Simulation summary

formula	space group	system	method	remark	result	experiment
BaSnF6 (barium hexafluorostannate)	R-3	(0001) biaxial strain, ε = -0.75%	HSE06@PBE	-	computed bandgap 7.7 eV	-
Ba3FeTa2O9	C2/m	-	r²SCAN	-	maximum spin magnetic moment on a single atom 3.660 μB	-
ordered Ba0.5Ca0.5SnO3	Pm	-	RPBE	doubtful: it includes the strain energy of another functional's geometry	enthalpy of formation -1.9 eV per atom	-
BiInSe3	-	isolated sheet, isotropic in-plane strain of +1.5%	PBEsol	-	mean nearest-neighbour (NN) spacing 2.793 Å; distance between the outermost atomic planes 6.539 Å; shortest bond length from Se to its first coordination sphere 2.678 Å; longest Se–X distance (X = first-shell neighbor) 3.052 Å	-
ordered Sn0.125Si0.875	Amm2	+2% biaxial strain in (001), no Poisson relaxation	GFN1-xTB (tight binding)	without LO-TO splitting	highest optical phonon frequency at Γ 429 cm^-1	-
Ni3Zn3GaSb	Amm2	under an applied pressure of 4 GPa	SevenNet-l3i5 (machine-learned potential)	-	volume per atom 14 A^3/atom	-
ZrSn3S8	-	isolated sheet, +1.5% in-plane uniaxial strain perpendicular to the shortest lattice vector, other dimensions fixed	LDA	-	E_vac − E_VBM 6.8 eV	-
Sc2BiSbSe4Te2	-	isolated sheet, isotropic in-plane strain of +2%	WC	-	computed bandgap 1.2 eV	-
CuFe	P-6m2	-3% biaxial strain in the (10-10) plane	PBEsol	-	net spin moment 1.2 μB/atom	unstrained CuFe (alloy, Fm-3m): saturation moment per atom = 1.162 μB (0 K, saturation magnetization)
Ba3PbO	Pm-3m	at the lattice parameters of Sr3PbO	PBEsol	-	vt (polycrystal) 2.248 km s⁻¹; Debye temperature from elastic constants 249.2 K	-
tellurium-I	-	[1-100] axis strained uniaxially by +2.4%	MACE-MPA-0+D3(BJ) (machine-learned potential)	doubtful: it relaxed to a cell whose proportions differ from the given one's by over 8%	volume per atom 31 A^3/atom	unstrained Te (P3221): volume = 33.77 Å³/atom (diffraction)
LaYAl2S6	R32	(0001) biaxial strain, ε = +1.2%	CHGNet 0.3.0 (machine-learned potential)	-	elastic strain energy 2.203 meV atom⁻¹; ⟨σ∥⟩ (tension positive) 1.433 GPa	-
YSn3	Fm-3m	at the lattice parameters of YCd3	PW91	doubtful	⟨vF⟩ 6.085 10⁵ m/s	-
ordered Sn0.25Ge0.5Si0.25O2	Pmmm	[010] axis strained uniaxially by +2%	PBE	-	reciprocal of the direction-averaged inverse hole effective mass 1.572 m₀; elastic strain energy 4.156 meV atom⁻¹; uniaxial normal stress (compression negative) 6.872 GPa	-
TaTiB2	R-3m	-	WC	-	density of states within about 0.2 eV of the Fermi energy 0.370 states/eV per atom; ⟨vF⟩ 6.489 10⁵ m/s	-
ordered Ba0.5Sr0.5TiO3	Fm-3m	-	PBE	-	volume per atom 13 A^3/atom	-
2H-LiNbS2	P6_3/mmc	under an applied pressure of 4 GPa	PBE	without LO-TO splitting	highest optical phonon frequency at Γ 476 cm^-1	-
Sc2RuAlO6	C2/m	at 12 GPa	PBEsol	-	unit-cell parameter a 5.621 Å; b lattice parameter 4.982 Å; lattice constant c 7.361 Å; volumetric mass density 5.070 g/cc; mean nearest-neighbour (NN) spacing 1.877 Å; mean distance between the Sc site and its first-shell neighbors 2.052 Å	-
ordered In0.5Ga0.5S	-	isolated sheet, uniaxial ε = -0.5% along the shortest lattice translation	PBEsol	-	E_vac − E_VBM 6.2 eV	-
TiAgSi2	P4/nmm	-	PET-OMAD-S (machine-learned potential)	-	Voigt–Reuss–Hill shear modulus 64.03 GPa; Young's modulus (Voigt–Reuss–Hill average) 164.7 GPa; elastic stiffness constant C11 200.0 GPa; elastic stiffness constant C12 143.3 GPa; elastic stiffness constant C13 77.97 GPa; elastic stiffness constant C33 177.9 GPa	-
rhombohedral YOF	R-3m	-2.4% biaxial strain in the (0001) plane	PBEsol	-	lattice strain perpendicular to the (0001) planes 2.530 %	-
ordered Si0.5Ge0.5	Pmma	(001) biaxial strain, ε = +0.5%	GFN1-xTB (tight binding)	without LO-TO splitting	highest optical phonon frequency at Γ 429 cm^-1	Si0.5Ge0.5 (diamond-type random alloy, Fd-3m): highest zone-centre phonon = 490 cm⁻¹ (film, 300 K, Raman scattering)
Cd6S5Se	P-4m2	-	PBE+D3(BJ)	-	bulk modulus B 58 GPa	-
BaTiO3 (barium metatitanate)	Amm2	-	PBE	-	unit-cell parameter a 3.982 Å; b lattice parameter 5.808 Å; lattice constant c 5.860 Å; volumetric mass density 5.715 g/cc; mean nearest-neighbour (NN) spacing 2.069 Å; shortest bond length from Ba to its first coordination sphere 2.792 Å	a = 3.99, b = 5.669, c = 5.682 Å (diffraction, on the paper's own axes); BaTiO3 (phase not stated): density = 6.02 g/cm³ (with 0.45 wt% Fe2O3)
boron carbide (B13C2)	-	(10-10) biaxial strain, ε = +0.75%	r²SCAN	-	lattice constant c 12.18 Å; volumetric mass density 2.424 g/cc; mean nearest-neighbour (NN) spacing 1.643 Å; shortest bond length from C to its first coordination sphere 1.440 Å; longest C–X distance (X = first-shell neighbor) 1.612 Å; lattice strain perpendicular to the (10-10) planes -0.255 %	unstrained B13C2 (R-3m): a = 5.67, c = 12.19 Å; unstrained B6.5C (alloy, R-3m): density = 2.44 g/cm³ (X-ray)
zinc-blende gallium monophosphide	-	-	GW (G0W0 from PBE)	-	computed bandgap 2.2 eV	band gap = 2.26 eV (approximate)
MgPtAs2	R3m	-	MS2	doubtful: it includes the strain energy of another functional's geometry	enthalpy of formation -0.1 eV per atom	-
Hf2ZrNbO8	Pmm2	(001) biaxial strain, ε = -1.5%	PBE	doubtful	density of states within about 0.4 eV of the Fermi energy 0.266 states/eV per atom	-
MgTiO3 (magnesium titanium trioxide)	P4mm	under an applied pressure of 10 GPa	HSEsol	-	computed lowest direct band-gap energy E_dir 4.828 eV	MgTiO3 (R-3) at ambient pressure: band gap = 3.7 eV (298 K)
KNaNiF4	Fmm2	(110) biaxial strain, ε = -1%	PET-OMat-S+D3(BJ) (machine-learned potential)	-	elastic strain energy 0.818 meV atom⁻¹; ⟨σ∥⟩ (tension positive) -0.963 GPa	-
body-centered cubic iridium	-	-	WC	-	computed bandgap 0.0 eV	Ir (Fm-3m): band gap = 0 eV (a metal, no gap)
Ga4Sb3Bi	Cm	Cm order with 46% unlike pairs	PW91	-	computed bandgap 0.0 eV	-